Calculated properties

InGaNAs (P3m1) (+2% uniaxial strain along [0001]) was studied in DFT (PBEsol), where its average lateral strain equals -0.423 %.
PbSiC2 (Pmm2) was studied in DFT-LDA (remark: doubtful: it includes the strain energy of another functional's geometry), where its formation energy per atom equals 0.86 eV/atom.
Within PET-MAD-S 1.6 (machine-learned potential), Ti4AlN3 (P6_3/mmc) (+1% biaxial strain in the (0001) plane) (remark: without LO-TO splitting) is found to have a top zone-centre optical mode of 584 cm⁻¹. Experimentally, unstrained Ti4AlN3 (P63/mmc) has a highest zone-centre phonon of 592 cm⁻¹ (300 K, Raman scattering).
Within DFT (PBEsol), GeS (R3m) (-4.5% biaxial strain in the (0001) plane) (remark: doubtful) is found to have a cell parameter along the c axis of 9.939 Å and a longest S bond length in the first coordination shell of 2.815 Å.
MoRe (Pm-3m) was studied in PET-OMAD-S (machine-learned potential) (remark: without LO-TO splitting), where its top zone-centre optical mode equals 80 cm⁻¹.
GeSiC2 (R3m) (at 4.5 GPa) was studied in PET-OMAD-S+D3(BJ) (machine-learned potential), where its atomic volume equals 11.2 Å^3/atom.
Within GLLB-SC, Bi2O3 (Fd-3m) is found to have a hole conductivity effective mass (directional harmonic mean) of 5.283 m_0.
W4S5Se3 (P3m1) (-3% biaxial strain in the (0001) plane, other dimensions held) was studied in PBE+D3(BJ), where its mean nearest-neighbour distance equals 2.422 Å, its distance from selenium to the closest atom in its first coordination shell equals 2.511 Å and its longest Se bond length in the first coordination shell equals 2.512 Å.